Simulation summary

Pb3BrI5 in P3m1 / r2SCAN+rVV10 / volume 41 Å³ per atom
TiTaMoSi6 in P2 / r²SCAN / volume 14 Å³ per atom
In<sub>6</sub>As<sub>3</sub>SbP<sub>2</sub> in P31m, #157, uniaxial [0001] strain of -3% / r²SCAN / volume 28 Å³ per atom
PdNiGe2 in Pmn21, +1.5% uniaxial strain along [001] / GGA-PBEsol / volume 15 Å³ per atom
LuCr<sub>2</sub>Fe<sub>10</sub> in Immm, #71 / GGA-PBE / volume 12 Å³ per atom
hafnium silicate (HfSiO<sub>4</sub>) in C2, #5 / SevenNet-0 (machine-learned potential) / volume 23 Å³ per atom; vs lab value: HfSiO4 (I41/amd): volume = 10.73 Å³/atom (diffraction)
WSSe in P-3m1, +1% uniaxial strain along [11-20] / GFN1-xTB (tight binding) / volume 18 Å³ per atom
ScAlN<sub>2</sub> in P4/mmm, #123, +3% (100) biaxial strain / r²SCAN / volume 11 Å³ per atom
ZnWO4 in F-43m / GGA-PBEsol / volume 26 Å³ per atom; vs lab value: ZnWO4 (P2/c): volume = 11.07 Å³/atom (293 K, diffraction)
W<sub>3</sub>Hf<sub>5</sub>Si<sub>6</sub>Ge<sub>2</sub> in Pmm2, #25, uniaxial [010] strain of +2.4% / LAK / volume 17 Å³ per atom
HfAu3 in R-3m / GGA-PBEsol / volume 18 Å³ per atom
Ti5Nb2C3N4 in R3m, at 4 GPa / GGA-PBE / volume 10 Å³ per atom
NbCo<sub>6</sub>Ge<sub>6</sub> in P6/mmm, #191 / GGA-PBEsol / volume 13 Å³ per atom
PbY<sub>2</sub>ZrO<sub>6</sub> in I-42m, #121 / GGA-PBEsol / volume 14 Å³ per atom
Pt<sub>2</sub>SSe<sub>3</sub> in P3m1, #156 / PBE+D3(BJ) / volume 19 Å³ per atom
zirconium disulfide (ZrS<sub>2</sub>) in P2<sub>1</sub>/c, #14 / GFN1-xTB (tight binding) / volume 21 Å³ per atom